We ran DFT (LDA) on PdP$_6$H$_{12}$O$_4$ (space group C2/m) and found that its DOS within ~0.4 eV of E$_F$ is 0.137 states/eV per atom.
We ran DFT-PBEsol on ZrBeSi (space group P63/mmc) (+0.75% biaxial strain in the (10-10) plane) and found that its lowest zone-centre optic mode frequency (negative when imaginary) is 180.5 1/cm.
We ran DFT-PBEsol on Ni$_2$Ta$_3$Si (space group Fd$\bar{3}$m) (at 7.5 GPa) (remark: doubtful: the average over energy may be far from the value at the Fermi level itself, and can even change the other way) and found that its DOS within ~0.4 eV of E$_F$ is 0.828 states/eV per atom.
We ran HSE06@PBE on ordered Hf$_{0.25}$Zr$_{0.75}$O$_2$ (space group I$\bar{4}$2m) (+2.25% biaxial strain in the (001) plane) and found that its theoretical energy gap is 5.72 eV.
We ran WC on CoFeB$_2$ (space group Pmn2$_1$) and found that its DOS within ~0.2 eV of E$_F$ is 0.594 states/eV per atom, its near-E$_F$ spin polarization is -66.77 % and its largest local spin magnetic moment μ$_{spin}$ is 1.237 μ_B.
We ran DFT-PBEsol on HfZr2TiO8 (space group I-4) and found that its cell length a is 5.010 Å, its unit-cell parameter c is 10.36 Å, its D$_{calc}$ is 6.855 g cm⁻³, its mean nearest-neighbor separation is 1.973 Å, its smallest first-neighbour distance of hafnium is 2.033 Å and its longest Hf bond length in the first coordination shell is 2.033 Å.
We ran DFT-PBEsol on NbTa$_5$N$_6$ (space group Cm) (+1% uniaxial strain along [100]) and found that its cell length a is 10.36 Å, its b is 5.783 Å, its unit-cell parameter c is 5.182 Å, its D$_{calc}$ is 13.27 g cm⁻³, its mean nearest-neighbor separation is 2.077 Å and its smallest first-neighbour distance of niobium is 2.165 Å.
When Au$_2$Lu (space group I4/mmm) is calculated with DFT-r2SCAN, the DOS within ~0.2 eV of E$_F$ is 0.307 states/eV per atom and the average electron speed at the Fermi level is 7.551 10⁵ m/s.
When gadolinium nickelate (GdNiO$_3$) (space group Pm$\bar{3}$m) (at 3 GPa) is calculated with DFT-PBEsol, the largest local spin magnetic moment μ$_{spin}$ is 6.772 μ_B.
We ran PET-OMat-S (machine-learned potential) on MoTiZrN$_3$ (space group P3m1) and found that its enthalpy of formation is -1.23 eV per atom.
When SnCuO$_2$ (space group P4/nmm) is calculated with r2SCAN+D3(BJ), the D$_{calc}$ is 6.315 g cm⁻³, the mean nearest-neighbor separation is 2.006 Å, the cell length a is 3.796 Å, the unit-cell parameter c is 7.819 Å and the mean Cu-site bond distance (CN = 4) is 1.937 Å.
When ordered Ba$_{0.5}$Ca$_{0.5}$TiO$_3$ (space group P4/mmm) (on the lattice of BaSrTi2O6) is calculated with DFT-PBE, the mean nearest-neighbor separation is 2.156 Å and the mean Ca-site bond distance (CN = 12) is 2.798 Å.
We ran DFT-PBE on ReZn (space group Pm-3m) and found that its cell volume per atom is 14.1 Å3/atom.
When nickel monosilicide (NiSi) (space group Pmmn) (-1.2% uniaxial strain along [010]) is calculated with DFT (LDA), the DOS within ~0.2 eV of E$_F$ is 0.276 states/eV per atom and the average electron speed at the Fermi level is 5.766 10⁵ m/s.
We ran SevenNet-l3i5 (machine-learned potential) on HfSi$_3$O$_8$ (space group C222) and found that its cell volume per atom is 10.1 Å3/atom.
When antifluorite dilithium oxide (at 4 GPa) is calculated with HSE06@PBE, the theoretical energy gap is 6.77 eV. As measured, Li2O (Fm-3m) at ambient pressure has an optical gap of 6.6 eV (optical absorption).
We ran DFT-HSE06 on CrCaF$_4$ (space group I4/mcm) (spins alternating (101) planes) and found that its theoretical energy gap is 4.73 eV.
We ran DFT-r2SCAN on Ni$_3$Pt$_3$Mn$_2$ (space group P4mm) (+3% uniaxial strain along [100]) and found that its DOS within ~0.2 eV of E$_F$ is 0.515 states/eV per atom, its near-E$_F$ spin polarization is -24.55 % and its largest local spin magnetic moment μ$_{spin}$ is 3.817 μ_B.
When TiMoRh3Co3 (space group P4mm) (+1.6% biaxial strain in the (001) plane) is calculated with DFT (LDA), the DOS within ~0.2 eV of E$_F$ is 0.892 states/eV per atom.
When ordered CdS$_{0.5}$Se$_{0.5}$ (space group P$\bar{4}$m2) (+4.5% biaxial strain in the (001) plane, other dimensions held) is calculated with PET-OMat-S (machine-learned potential), the E$_{strain}$ is 32.93 meV atom⁻¹ and the average in-plane normal stress (+ tensile, − compressive) is 3.804 GPa.
We ran HSE06@PBE on tin(IV) oxide (SnO$_2$) (space group P6$_2$22) and found that its theoretical direct band gap is 3.709 eV. In the lab, SnO2 (tetragonal, P42/mnm) shows a band gap of 3.6 eV.
We ran PBE+D3(BJ) on a freestanding sheet of Ge$_2$CO$_2$ (+1.5% biaxial strain in its plane) and found that its E$_{vac}$ − E$_{CBM}$ is 5.86 eV.
We ran rVV10 on SnNbTe$_4$ (space group P3m1) and found that its theoretical energy gap is 0.00 eV.
When cobalt(II) chromite spinel is calculated with DFT (LDA), the largest local spin magnetic moment μ$_{spin}$ is 2.267 μ_B.